A (110)-oriented film of Fe1 Rh1 (about 10 Å thick, with In for the outermost Fe) was studied in LDA, where its work function equals 4.47 eV.

A free-standing 2D crystal of Cu1 O2 Sn1 [P4mm, #99] (1 layer) was studied in RPBE+D3 (remark: doubtful), where its work function equals 4.94 eV.

Within PBE, the (010) surface of FeB4 [Pnnm] (7.9 Å film) (remark: doubtful) is found to have a work function of 5.78 eV.

rutile WO2(001) [P4_2/mnm, #136] (4.1 Å film) was studied in PBE, where its work function equals 3.19 eV. As measured, WO2 (P21/c) has a work function of 4.95 eV.

Within LDA, Al9 Nb1 Ta2(100) [C2/m, #12] (12.7 Å film) is found to have a work function of 4.38 eV.

Within LDA, Hf1 Si2 Ti1(010) [P2_1/m, #11] (5.5 Å film) is found to have a work function of 4.21 eV.

Co1 Ni1 Si2(001) [P2_1, #4] (8.9 Å film) was studied in r2SCAN, where its work function equals 4.75 eV.

marcasite-type CuSe2(010) (9.2 Å film) was studied in PBEsol, where its work function equals 5.11 eV.

Ge1 Si3 Ta1 Ti1(100) [C2, #5] (8.5 Å film) was studied in PBE, where its work function equals 4.24 eV.

Ag1 Cu2(11-20) [P-3m1, #164] (5.4 Å film) was studied in r2SCAN, where its work function equals 4.26 eV.

Mo1 Si6 V1 W1(100) [Fmm2, #42] (9.0 Å film) was studied in PBE, where its work function equals 4.31 eV.

Within TPSS, Ta substituting for W in a sheet of WMoS3Te (25% Ta) (remark: doubtful) is found to have a work function of 5.77 eV.

C1 Si3(11-20) [R3m, #160] (9.9 Å film) was studied in r2SCAN, where its work function equals 4.85 eV.

Within PBE, As2 Mo1 Nb1(010) [P2_1/m, #11] (6.9 Å film) is found to have a work function of 4.28 eV.

Pt2Mo-type MoNi2(110) (4.2 Å film) was studied in PBE, where its work function equals 4.89 eV.

Al1 N3 Sc2(001) [Immm, #71] (4.6 Å film) was studied in revPBE, where its work function equals 2.62 eV.

Within PBE, Co1 P1 W1(001) [Pnma, #62] (10.0 Å film) is found to have a work function of 4.34 eV.

Within PBEsol, a (10-10)-oriented film of Cu1 Sn1 (about 7 Å thick, with Ta for the outermost Sn) is found to have a work function of 4.77 eV.

Al4 Cu1 Ir1(100) [I422, #97] (6.1 Å film) was studied in PBE, where its work function equals 4.33 eV.

Within PBE, the (010) surface of NiAgCu4 [Cm] (7.4 Å film) is found to have a work function of 4.50 eV.

Within r2SCAN, Pt1 Sn4(001) [Ccce, #68] (9.8 Å film) is found to have a work function of 4.48 eV. Measurements on Pt1 Sn4 (orthorhombic Pt1 Sn4, Ccce) find a work function of 4.7 eV (film, (010) face, photoemission secondary electron cut-off).

face-centered cubic Au(111) (21.2 Å film) was studied in PBE, where its work function equals 5.15 eV. When it is measured, the work function is 5.31 eV ((111) face).

The (10-10) surface of NiAs-type VP [P63/mmc] (8.0 Å film) was studied in rVV10, where its work function equals 4.94 eV.

C1 Mo2 N1 Ti2(100) [Imm2, #44] (8.4 Å film) was studied in PBEsol, where its work function equals 3.84 eV.